Computed values

With PBEsol, we obtain for fluorite-type Al2Cu (space group Fm-3m) (-3% biaxial strain in the (001) plane) (remark: without LO-TO splitting) a top zone-centre optical mode of 330 cm^-1. Calculations on B2 CoAl (space group Pm-3m) (uniaxial [111] strain of +4.5%, laterally clamped) with SevenNet-0 (machine-learned potential) (remark: without LO-TO splitting) yield a top zone-centre optical mode of 234 cm^-1. Calculations on trigonal Mg<sub>2</sub>AsCl (space group P3m1) with PBEsol (remark: without LO-TO splitting) yield a top zone-centre optical mode of 332 cm^-1. Calculations on tetragonal ordered Mo<sub>0.5</sub>W<sub>0.5</sub>O<sub>3</sub> (space group P4/mmm) with PBEsol (remark: without LO-TO splitting) yield a top zone-centre optical mode of 993 cm^-1. Calculations on Sc4In3N7 (space group C2/m) with PET-OMat-S (machine-learned potential) (remark: without LO-TO splitting) yield a top zone-centre optical mode of 586 cm^-1. With PBE, we obtain for trigonal LiCrAsI (space group P3m1) (remark: without LO-TO splitting) a top zone-centre optical mode of 313 cm^-1. With SevenNet-l3i5 (machine-learned potential), we obtain for monoclinic SrCaMg<sub>4</sub>Bi<sub>4</sub> (space group P2/m) (remark: without LO-TO splitting) a top zone-centre optical mode of 214 cm^-1. With PBE, we obtain for rhombohedral LiSbF<sub>6</sub> (space group R-3) (remark: without LO-TO splitting) a top zone-centre optical mode of 602 cm^-1. With PET-MAD-S 1.6 (machine-learned potential), we obtain for rhombohedral Y<sub>2</sub>Sc<sub>4</sub>InN<sub>7</sub> (space group R3m) (remark: without LO-TO splitting) a top zone-centre optical mode of 633 cm^-1. With SevenNet-0+D3(BJ) (machine-learned potential), we obtain for cubic Mg<sub>4</sub>SnSiO<sub>8</sub> (space group F-43m) (remark: without LO-TO splitting) a top zone-centre optical mode of 771 cm^-1. Calculations on perovskite cesium cadmium fluoride (+1% biaxial strain in the (001) plane) with PBEsol (remark: without LO-TO splitting) yield a top zone-centre optical mode of 396 cm^-1. Calculations on orthorhombic HNiS<sub>2</sub> (space group Cmcm) with PET-OMat-S (machine-learned potential) (remark: without LO-TO splitting) yield a top zone-centre optical mode of 1067 cm^-1. Calculations on rhombohedral CdInAlO<sub>4</sub> (space group R3m) with r²SCAN (remark: without LO-TO splitting) yield a top zone-centre optical mode of 689 cm^-1. Calculations on AlB5As6 (space group Pm) with GFN1-xTB (tight binding) (remark: without LO-TO splitting) yield a top zone-centre optical mode of 686 cm^-1. With PBE+D3(BJ), we obtain for WMoS4 (space group P-6m2) (+0.75% biaxial strain in the (0001) plane) (remark: without LO-TO splitting) a top zone-centre optical mode of 463 cm^-1. With PBEsol, we obtain for cubic Mg<sub>3</sub>AsH<sub>3</sub> (space group Pm-3m) (remark: without LO-TO splitting) a top zone-centre optical mode of 601 cm^-1. Calculations on monoclinic Ga<sub>3</sub>SbN<sub>4</sub> (space group Cm) with PBEsol (remark: without LO-TO splitting) yield a top zone-centre optical mode of 699 cm^-1. Calculations on orthorhombic MoMn<sub>5</sub>Ir<sub>2</sub> (space group Amm2) with MACE-MPA-0 (machine-learned potential) (remark: without LO-TO splitting) yield a top zone-centre optical mode of 203 cm^-1. With PBE, we obtain for tetragonal TiNiAl<sub>2</sub> (space group I4/mmm) (remark: without LO-TO splitting) a top zone-centre optical mode of 341 cm^-1. With GFN1-xTB (tight binding), we obtain for orthorhombic ordered Si<sub>0.5</sub>Ge<sub>0.5</sub> (space group Pmm2) (under biaxial strain of +1.5% in the (001) plane) (remark: without LO-TO splitting) a top zone-centre optical mode of 413 cm^-1. As measured, Si0.5Ge0.5 (diamond-type random alloy, Fd-3m) has a highest zone-centre phonon of 490 cm⁻¹ (film, 300 K, Raman scattering). Calculations on cubic Ni<sub>4</sub>Ti<sub>3</sub>Al (space group Im-3m) with MACE-MPA-0 (machine-learned potential) (remark: without LO-TO splitting) yield a top zone-centre optical mode of 289 cm^-1. Calculations on orthorhombic ordered Sn<sub>0.25</sub>Si<sub>0.75</sub>C (space group Amm2) (-0.8% [100] uniaxial strain) with PBEsol (remark: without LO-TO splitting) yield a top zone-centre optical mode of 835 cm^-1. With PBEsol, we obtain for orthorhombic NbWO<sub>4</sub> (space group Cmmm) (remark: without LO-TO splitting) a top zone-centre optical mode of 700 cm^-1. Calculations on monoclinic ordered Hf<sub>0.5</sub>Zr<sub>0.5</sub>S<sub>2</sub> (space group P2/m) with PBE+D3(BJ) (remark: without LO-TO splitting) yield a top zone-centre optical mode of 327 cm^-1.